C12H22N4O10 (P-1): calculated and measured properties

Volume
- calculated, r2SCAN+rVV10: 8.38 Å³/atom
- lab: 8.86 Å³/atom (200 K, diffraction)